Calculated properties

rhombohedral Sc<sub>4</sub>Ru<sub>2</sub>GaSn (space group R-3m, rhombohedral) | DFT (LDA) | density of states N(E) averaged over approximately E<sub>F</sub> ± 0.4 eV 0.533 states/eV per atom
orthorhombic Mn<sub>6</sub>Co<sub>5</sub>Ge (space group Cmmm, orthorhombic) | DFT-r2SCAN | density of states N(E) averaged over approximately E<sub>F</sub> ± 0.4 eV 0.609 states/eV per atom | spin polarisation in the vicinity of the Fermi level 43.24 % | maximum site-projected spin moment 3.150 Bohr magnetons
AlB2-type NbB2 (space group P6/mmm) | DFT-PBEsol | density of states N(E) averaged over approximately E<sub>F</sub> ± 0.4 eV 0.320 states/eV per atom
tetragonal MnFe<sub>2</sub>CoNi<sub>8</sub> (space group P4/mmm, tetragonal), neutral vacant iron site, periodic cell with 48 atoms | GAM | density of states N(E) averaged over approximately E<sub>F</sub> ± 0.4 eV 0.891 states/eV per atom | spin polarisation in the vicinity of the Fermi level -64.74 % | total magnetization of the cell 62.37 Bohr magnetons | maximum site-projected spin moment 3.523 Bohr magnetons
tetragonal Cu<sub>2</sub>SiTe<sub>4</sub> (space group P-42m, tetragonal), silver dopant on a copper site, on 1 of 8 sublattice sites | BEEF-vdW | density of states N(E) averaged over approximately E<sub>F</sub> ± 0.4 eV 0.671 states/eV per atom
L12 TiPd3 (space group Pm-3m), Zn substituting for Pd, 1 in 24 | DFT (LDA) | density of states N(E) averaged over approximately E<sub>F</sub> ± 0.4 eV 1.171 states/eV per atom
RuIr3 (space group I4/mmm), Co substituting for Ir (site 2 of 2), 1 in 24 | HSE03 | density of states N(E) averaged over approximately E<sub>F</sub> ± 0.4 eV 0.687 states/eV per atom | spin polarisation in the vicinity of the Fermi level -1.68 % | total magnetization of the cell 2.7 Bohr magnetons | maximum site-projected spin moment 2.343 Bohr magnetons
orthorhombic FeIrCo<sub>4</sub> (space group Pmmm, orthorhombic), aluminum dopant on an iron site, on 1 of 6 sublattice sites | DFT-PBEsol (remark: not the ground state) | density of states N(E) averaged over approximately E<sub>F</sub> ± 0.4 eV 1.410 states/eV per atom | spin polarisation in the vicinity of the Fermi level -19.03 % | total magnetization of the cell 43.46 Bohr magnetons | maximum site-projected spin moment 2.520 Bohr magnetons
monoclinic Mn<sub>3</sub>ReO<sub>6</sub> (space group P2<sub>1</sub>/c, monoclinic) | DFT-PBEsol (remark: not the ground state; doubtful) | density of states N(E) averaged over approximately E<sub>F</sub> ± 0.4 eV 0.478 states/eV per atom | spin polarisation in the vicinity of the Fermi level -6.76 % | G<sub>VRH</sub> 55.75 GPa | Young's modulus (Voigt–Reuss–Hill average) 151.7 GPa | maximum site-projected spin moment 3.994 Bohr magnetons | Hill-averaged Poisson ratio 0.360 [measured: ordered moment = 4.5 μB (for Mn, the largest, on the perovskite's A sites, at 10 K, by neutron diffraction, on a powder)]
trigonal Y<sub>6</sub>GaSb<sub>2</sub> (space group P31m, trigonal), neutral antisite gallium on the antimony sublattice, periodic cell with 27 atoms | TM | density of states N(E) averaged over approximately E<sub>F</sub> ± 0.4 eV 1.316 states/eV per atom
orthorhombic HfTaW<sub>2</sub>Si<sub>2</sub> (space group Fmm2, orthorhombic), neutral antisite tantalum on the tungsten sublattice, periodic cell with 36 atoms | DFT-r2SCAN | density of states N(E) averaged over approximately E<sub>F</sub> ± 0.4 eV 0.611 states/eV per atom
MgAgBi (space group P4/nmm) | OFR2 | density of states N(E) averaged over approximately E<sub>F</sub> ± 0.4 eV 0.227 states/eV per atom
Ag4Al3 (space group Cm) | BEEF-vdW | density of states N(E) averaged over approximately E<sub>F</sub> ± 0.4 eV 0.291 states/eV per atom
hexagonal Zr<sub>9</sub>Mo<sub>4</sub>O<sub>3</sub> (space group P6<sub>3</sub>/mmc, hexagonal), hafnium dopant on a zirconium site (14-fold site), on 1 of 18 sublattice sites | DFT-r2SCAN | density of states N(E) averaged over approximately E<sub>F</sub> ± 0.4 eV 0.631 states/eV per atom
NiTa2S6, sheet | DFT-HSE06 (remark: doubtful) | density of states N(E) averaged over approximately E<sub>F</sub> ± 0.4 eV 0.061 states/eV per atom
monoclinic NbWS<sub>3</sub>Te (space group Pm, monoclinic), neutral vacant sulfur site (site 3 of 3), periodic cell with 36 atoms | DFT-r2SCAN | density of states N(E) averaged over approximately E<sub>F</sub> ± 0.4 eV 0.415 states/eV per atom
cubic Mo<sub>3</sub>Ni<sub>2</sub>N (space group P4<sub>1</sub>32, cubic), oxygen dopant on a nitrogen site, on 1 of 4 sublattice sites | DFT-r2SCAN (remark: doubtful: the average over energy may be far from the value at the Fermi level itself, and can even change the other way) | density of states N(E) averaged over approximately E<sub>F</sub> ± 0.4 eV 0.576 states/eV per atom
L12 CrPt3 (space group Pm-3m), In substituting for Cr, 1 in 8 | r2SCAN+rVV10 | density of states N(E) averaged over approximately E<sub>F</sub> ± 0.4 eV 1.044 states/eV per atom | spin polarisation in the vicinity of the Fermi level 47.87 % | maximum site-projected spin moment 3.198 Bohr magnetons
monoclinic PtSTe (space group C2/m, monoclinic), neutral oxygen interstitial, periodic cell with 36 atoms | rVV10 | density of states N(E) averaged over approximately E<sub>F</sub> ± 0.4 eV 0.279 states/eV per atom
monoclinic Hf<sub>2</sub>Fe<sub>7</sub> (space group C2/m, monoclinic) | r2SCAN+rVV10 | density of states N(E) averaged over approximately E<sub>F</sub> ± 0.4 eV 0.584 states/eV per atom | spin polarisation in the vicinity of the Fermi level -23.20 % | maximum site-projected spin moment 2.723 Bohr magnetons
orthorhombic Ni<sub>5</sub>Cu<sub>2</sub>Au<sub>2</sub> (space group Immm, orthorhombic) | DFT-PBEsol | density of states N(E) averaged over approximately E<sub>F</sub> ± 0.4 eV 1.442 states/eV per atom | spin polarisation in the vicinity of the Fermi level -36.13 % | maximum site-projected spin moment 0.370 Bohr magnetons | ΔH<sub>mix</sub> relative to Ni<sub>5</sub>Cu<sub>4</sub> (I4/mmm) and Ni<sub>5</sub>Au<sub>4</sub> (I4/mmm) -1.314 meV/atom
tetragonal Hf<sub>5</sub>In (space group P4/mmm, tetragonal), zirconium dopant on a hafnium site (site 3 of 3), on 1 of 20 sublattice sites | r2SCAN+SOC | density of states N(E) averaged over approximately E<sub>F</sub> ± 0.4 eV 1.001 states/eV per atom
La4Rh (space group I41/amd), neutral La-on-Rh antisite, 30-atom cell | SCAN | density of states N(E) averaged over approximately E<sub>F</sub> ± 0.4 eV 1.142 states/eV per atom
hexagonal Hf<sub>3</sub>B<sub>2</sub>Bi (space group P6<sub>3</sub>/mmc, hexagonal), neutral nitrogen interstitial, periodic cell with 36 atoms | HSE03 | density of states N(E) averaged over approximately E<sub>F</sub> ± 0.4 eV 0.319 states/eV per atom